Within r2SCAN+U and HSE06, La2CoCrO6 (R-3) is found to have an optical permittivity ε$_{opt}$ of 5.42, an ionic contribution to the dielectric constant of 17.7, a n of 2.33, a Δn of 0.045, a sub-bandgap reflectance of 0.159 and an electronic contribution to the polarizability of 16.3 Å³ per formula unit.
strontium tantalum oxynitride (No. 46) was studied in r2SCAN (remark: has imaginary modes), where its optical permittivity ε$_{opt}$ equals 6.77, its n equals 2.60, its Δn equals 0.629, its sub-bandgap reflectance equals 0.198, its electronic contribution to the polarizability equals 10.3 Å³ per formula unit and its wavenumber of the highest-lying longitudinal polar phonon equals 1015 cm-1.
Co(O$_{2}$)F$_{2}$ (No. 13) was studied in r2SCAN+U+rVV10 and HSE06, where its optical permittivity ε$_{opt}$ equals 2.07, its ionic contribution to the dielectric constant equals 1.12, its n equals 1.44, its Δn equals 0.015, its sub-bandgap reflectance equals 0.032 and its electronic contribution to the polarizability equals 4.27 Å³ per formula unit.
Within HSE06, C$_{14}$H$_{18}$O$_{12}$S$_{2}$Zn (No. 2) is found to have an optical permittivity ε$_{opt}$ of 2.83, a n of 1.68, a Δn of 0.314, a sub-bandgap reflectance of 0.065 and an electronic contribution to the polarizability of 38.8 Å³ per formula unit.
Within HSE06, Y2Cu2O5 (Pna21) is found to have an optical permittivity ε$_{opt}$ of 3.97, a n of 1.99, a Δn of 0.111, a sub-bandgap reflectance of 0.110 and an electronic contribution to the polarizability of 14.0 Å³ per formula unit.
Within r2SCAN+rVV10 and HSE06, Cs2MnSe2 (Ibam) is found to have an optical permittivity ε$_{opt}$ of 3.95, an ionic contribution to the dielectric constant of 3.32, a n of 1.99, a Δn of 0.160, a sub-bandgap reflectance of 0.109 and an electronic contribution to the polarizability of 21.1 Å³ per formula unit.
Sr$_{3}$Mn$_{2}$O$_{8}$ (No. 166) was studied in r2SCAN+U and HSE06 (remark: has imaginary modes), where its optical permittivity ε$_{opt}$ equals 3.72, its n equals 1.93, its Δn equals 0.002, its sub-bandgap reflectance equals 0.101, its electronic contribution to the polarizability equals 20.2 Å³ per formula unit and its wavenumber of the highest-lying longitudinal polar phonon equals 937 cm-1.
Nd5As2O10Cl (C2/m) was studied in r2SCAN, where its optical permittivity ε$_{opt}$ equals 4.09, its ionic contribution to the dielectric constant equals 17.8, its n equals 2.02, its Δn equals 0.087, its sub-bandgap reflectance equals 0.114 and its electronic contribution to the polarizability equals 34.9 Å³ per formula unit.
Within r2SCAN, BiZrSbO$_{6}$ (No. 163) is found to have an optical permittivity ε$_{opt}$ of 4.84, an ionic contribution to the dielectric constant of 35.8, a n of 2.20, a Δn of 0.083, a sub-bandgap reflectance of 0.141 and an electronic contribution to the polarizability of 16.8 Å³ per formula unit.
Within HSE06, Bi$_{3}$TaO$_{7}$ (No. 20) is found to have an optical permittivity ε$_{opt}$ of 5.63, a n of 2.37, a Δn of 0.046, a sub-bandgap reflectance of 0.166 and an electronic contribution to the polarizability of 23.7 Å³ per formula unit.
gadolinium scandium oxide (No. 194) was studied in r2SCAN and HSE06, where its optical permittivity ε$_{opt}$ equals 3.82, its ionic contribution to the dielectric constant equals 16.8, its n equals 1.95, its Δn equals 0.009, its sub-bandgap reflectance equals 0.104 and its electronic contribution to the polarizability equals 8.03 Å³ per formula unit. Experimentally, GdScO3 (Pnma) has a refractive index of 2.17 (film, ellipsometry at 400 nm).
Within HSE06, CrSnVO$_{6}$ (No. 102) is found to have an optical permittivity ε$_{opt}$ of 6.41, a n of 2.53, a Δn of 0.142, a sub-bandgap reflectance of 0.188 and an electronic contribution to the polarizability of 14.6 Å³ per formula unit.